DFT results

In the lab, TaTe4 (P4cc) shows a volume of 28.89 Å³/atom (diffraction). We ran DFT (PBEsol) on tetragonal tantalum tetratelluride (P4/mcc, #124) and found that its volume is 28.5 Å³/atom.
We ran DFT (PBEsol) on L12 PtAu3 (Pm-3m) and found that its volume is 16.5 Å³/atom.
When monoclinic molybdenum diselenide (P21/m, #11) is calculated with MACE-MPA-0+D3(BJ) (machine-learned potential), the volume is 20.2 Å³/atom.
When BaI2 (Pnma) is measured, the volume is 42.18 Å³/atom (diffraction). When cotunnite-type barium iodide is calculated with DFT (PBEsol), the volume is 40.7 Å³/atom.